Calculated properties

CaMg2 (P63/mmc), neutral Mg-on-Ca antisite, 36-atom cell
functional: LDA
electronic DOS in a window of about ±0.4 eV centered on the Fermi energy: 0.667 states/eV per atom

Sb3GaSeS3Te2 (Cm), sheet, 2 layers
functional: rev-vdW-DF2
remark: doubtful
E_vac − E_CBM: 5.78 eV

monoclinic ordered Hf0.5Ti0.5Ge0.5Si1.5 (No. 5)
functional: LDA
min. internuclear distance: 2.561 angstrom

tetragonal ordered In0.5Al0.5Sb (No. 122), neutral In(Sb), 32-atom supercell, referenced to the pure elements
functional: GGA-PBEsol
remark: doubtful
defect formation energy: 1.34 eV

cubic magnesia (No. 216), (110) surface, film 16.3 angstroms in thickness
functional: HSE06+D3(BJ)
calculated Eg^dir: 4.708 eV
lab value: bulk MgO (rock salt, Fm-3m): band gap = 7.83 eV

trigonal TiSnSe4 (No. 164), Sb(Ti), site fraction 1/4
functional: PBE+D3(BJ)
unit-cell parameter a: 3.767 angstrom
c: 11.62 angstrom
average distance from the dopant site to its 6 nearest neighbors: 2.744 angstrom
ΔV_atom/V_atom: 2.610 %

trigonal ordered ZnS0.5Se0.5 (No. 156)
functional: LDA
volume per atom: 19.9 Å³/atom

orthorhombic ordered Mg0.5Cd0.5F2 (No. 65), (100) surface, film 3.5 angstroms in thickness
functional: GGA-PBEsol
specific surface energy: 0.78 J m⁻²